First-principles data

Task: estimate the HSE06 result for Ta2NiRh [P2/m] (4 + 4 superlattice).
Answer: enthalpy of formation -0.33 eV per atom

Task: estimate the MS-PBEl result for CoPdPt6Ge4 [Pm] (remark: doubtful: it includes the strain energy of another functional's geometry).
Answer: enthalpy of formation -0.36 eV per atom

Task: estimate the HSE06 result for L21 TaCo₂Al.
Answer: enthalpy of formation -0.57 eV per atom

Task: estimate the r2SCAN result for Zr2C [P-3m1].
Answer: enthalpy of formation -0.74 eV per atom

Task: estimate the PBEsol result for Fe6RuIr [P-6m2] (1 + 1 superlattice).
Answer: enthalpy of formation -0.04 eV per atom

Task: estimate the r2SCAN result for SnSiO4 [Cmmm].
Answer: enthalpy of formation -2.27 eV per atom

Task: estimate the r2SCAN result for LaRuIrAsSi [P4mm] (1 + 1 superlattice).
Answer: enthalpy of formation -0.96 eV per atom

Task: estimate the vdW-DF-cx result for BaSr₂TeSe₂ [No. 9] (remark: doubtful: it includes the strain energy of another functional's geometry).
Answer: enthalpy of formation -2.14 eV per atom

Task: estimate the r²SCAN-L result for Ir₃SiGe [No. 13] (SL with (m, n) = (2, 2)) (remark: doubtful: it includes the strain energy of another functional's geometry).
Answer: enthalpy of formation -0.35 eV per atom

Task: estimate the PBEsol result for Ti₂CuZn₃ [No. 166].
Answer: enthalpy of formation -0.20 eV per atom

Task: estimate the PBEsol result for Ba₃PtPd₄Au₄ [No. 3] (SL with (m, n) = (2, 2)).
Answer: enthalpy of formation -0.58 eV per atom

Task: estimate the MS2 result for PdGa [No. 221].
Answer: enthalpy of formation -0.63 eV per atom
In experiments on PdGa (P213), the formation enthalpy is -143.2 kJ/mol, or -0.7421 eV/atom (powder, direct synthesis calorimetry).

Q: What does MACE-MPA-0 (machine-learned potential) give for MnFeNi₄Si₂ [No. 123]?
A: The enthalpy of formation is -0.36 eV per atom.

Task: estimate the WC result for RbScS₂ [No. 160] (remark: doubtful: it includes the strain energy of another functional's geometry).
Answer: enthalpy of formation -1.78 eV per atom

Task: estimate the r2SCAN result for Li₃AgH₄S₄ [No. 3].
Answer: enthalpy of formation -0.70 eV per atom

Task: estimate the PBEsol result for ordered IrSn₀.₅Ge₀.₅ [No. 164] (SL with (m, n) = (2, 2)).
Answer: enthalpy of formation -0.21 eV per atom

Q: What does r²SCAN+D3(BJ) give for PNBr₂ [No. 36]?
A: The enthalpy of formation is -0.58 eV per atom.

Q: What does BEEF-vdW give for ordered ZrTaPt₂Si₀.₅Ge₁.₅ [No. 1] (SL with (m, n) = (2, 2)) (remark: doubtful: it includes the strain energy of another functional's geometry)?
A: The enthalpy of formation is -0.70 eV per atom.

Q: What does r2SCAN give for CaPt2BiSb [P21/m]?
A: The enthalpy of formation is -0.70 eV per atom.

Task: estimate the r²SCAN-L result for ScCu₂Al₃ [No. 191] (remark: doubtful: it includes the strain energy of another functional's geometry).
Answer: enthalpy of formation -0.36 eV per atom

Q: What does HSE06 give for Nb₂Mo₂C₃ [No. 166] (SL with (m, n) = (2, 2))?
A: The enthalpy of formation is -0.24 eV per atom.

Task: estimate the PBEsol result for Fe₂PtPdSiGe [No. 99] (SL with (m, n) = (2, 2)).
Answer: enthalpy of formation -0.39 eV per atom

Q: What does r²SCAN+rVV10 give for Zr₂Mn₂Co₂SnPb [No. 115] (SL with (m, n) = (1, 1)) (remark: not the ground state; doubtful: the cells may be in different spin or electronic states, so their differences needn't come from the stated change)?
A: The enthalpy of formation is -0.12 eV per atom.

Task: estimate the MS-PBEl result for ZrGa2-type TiAl₂.
Answer: enthalpy of formation -0.43 eV per atom

Task: estimate the r2SCAN result for CsCdBr₃ [No. 194].
Answer: enthalpy of formation -1.61 eV per atom
Experiment gives it a formation enthalpy of -743 kJ/mol, or -1.54 eV/atom (powder, 298.1 K, solution calorimetry).

Q: What does r2SCAN give for Hf₂Ti₂PdCu [No. 35] (SL with (m, n) = (2, 2))?
A: The enthalpy of formation is -0.29 eV per atom.

Task: estimate the RPA@r²SCAN result for Bi2O3 [P-3m1].
Answer: enthalpy of formation -1.22 eV per atom
When Bi2O3 (P21/c) is measured, the formation enthalpy is -577 kJ/mol (298 K).

Q: What does RPA@r²SCAN give for VIrNiSi3 [R3m]?
A: The enthalpy of formation is -0.39 eV per atom.

Task: estimate the r2SCAN result for NiSnSb₂ [No. 156].
Answer: enthalpy of formation 0.10 eV per atom

Task: estimate the r2SCAN result for ordered TiSi₀.₅Ge₀.₅ [No. 26] (SL with (m, n) = (1, 1)).
Answer: enthalpy of formation -0.71 eV per atom

Task: estimate the r2SCAN result for MgAgHf2Zr2Pd2 [P4mm] (1 + 1 superlattice).
Answer: enthalpy of formation -0.42 eV per atom

Task: estimate the r²SCAN+SOC result for YSi3 [Cmcm].
Answer: enthalpy of formation -0.35 eV per atom